Task: estimate the an optimally tuned hybrid with spin-orbit coupling result for CsCaCl3 (R-3c).
Answer: computed electronic band gap 9.04 eV

Q: What does r2SCAN+rVV10 give for NbSCl3 (P-1)?
A: The computed electronic band gap is 1.85 eV.

Q: What does HSE06 give for Li3C2N3O (P3m1, No. 156)?
A: The computed electronic band gap is 4.10 eV.

Q: What does HSE06 give for CsInBr3 (Fm-3m)?
A: The computed electronic band gap is 1.07 eV.

Q: What does r2SCAN+rVV10 give for HgSr2P2 (I4/mmm, No. 139)?
A: The computed electronic band gap is 0.38 eV.

Task: estimate the HSE06 result for Ba2Ge (Fm-3m, No. 225).
Answer: computed electronic band gap 0.33 eV

Q: What does HSE06 give for ZnMgRb2F6 (Fm-3m, No. 225)?
A: The computed electronic band gap is 8.25 eV.

Task: estimate the HSE06 result for Ca2PdH4 (Imm2).
Answer: computed electronic band gap 1.20 eV

Q: What does PBE give for SnGaCo3S2 (R-3m, No. 166)?
A: The computed electronic band gap is 0.00 eV.

Q: What does r2SCAN+rVV10 give for Mn3Cu2Te4 (I-42m, No. 121)?
A: The computed electronic band gap is 1.18 eV.

Q: What does HSE06 give for monoclinic ScKRb2F6?
A: The computed electronic band gap is 8.90 eV.

Q: What does HSE06 give for Si2O7S (I-4c2, No. 120)?
A: The computed electronic band gap is 7.29 eV.

Task: estimate the HSE06 result for BeNi6MnTe (Amm2, No. 38).
Answer: computed electronic band gap 0.00 eV

Q: What does r²SCAN give for Ga2Ir2Cs (I4/mmm, No. 139)?
A: The computed electronic band gap is 0.00 eV.

Q: What does r²SCAN give for OsIF5 (C2/m, No. 12)?
A: The computed electronic band gap is 1.05 eV.

Task: estimate the r²SCAN result for CsOsO3 (P-6m2).
Answer: computed electronic band gap 1.09 eV

Q: What does HSE06 give for rubidium hexafluorohafnate (P-3m1, No. 164)?
A: The computed electronic band gap is 9.53 eV.

Task: estimate the HSE06 result for Ba5As2Te2 (C2/m).
Answer: computed electronic band gap 1.50 eV

Q: What does HSE06 give for PtI3Cl (P-1, No. 2)?
A: The computed electronic band gap is 1.46 eV.

Q: What does HSE06 give for HgRb2F4 (Amm2, No. 38)?
A: The computed electronic band gap is 4.06 eV.

Q: What does HSE06 give for ZrMgLi2O4 (P2/c, No. 13)?
A: The computed electronic band gap is 6.17 eV.

Task: estimate the HSE06 result for stolzite (lead tungstate).
Answer: computed electronic band gap 4.43 eV
Experimentally, it has a band gap of 3.9 eV (scheelite).

Q: What does HSE06 give for CrBeZn2N4 (I-4, No. 82)?
A: The computed electronic band gap is 2.04 eV.

Q: What does HSE06 give for Zr3Ba4S10 (I4/mmm, No. 139)?
A: The computed electronic band gap is 1.19 eV.

Q: What does HSE06 give for Ag2BeBr4 (I-42m)?
A: The computed electronic band gap is 3.74 eV.

Q: What does r²SCAN give for ReCaO3 (P21/m, No. 11)?
A: The computed electronic band gap is 1.24 eV.

Task: estimate the HSE06 result for SrSiN2 (I-42d).
Answer: computed electronic band gap 4.64 eV
Experiment gives SrSiN2 (P21/c) an optical gap of 4.2 eV (roughly, at an unstated temperature).

Task: estimate the PBEsol result for LiHgBO3 (P-1).
Answer: computed electronic band gap 1.57 eV

Q: What does HSE06 give for KBaBi (P63/mmc)?
A: The computed electronic band gap is 0.36 eV.

Q: What does rev-vdW-DF2 give for ZrLi2P2 (P-3m1, No. 164)?
A: The computed electronic band gap is 0.00 eV.

Q: What does DD-r2SCANH give for Na5VO4F2 (P21)?
A: The computed electronic band gap is 8.34 eV.

Q: What does HSE06 give for InOF (F-43m)?
A: The computed electronic band gap is 3.31 eV.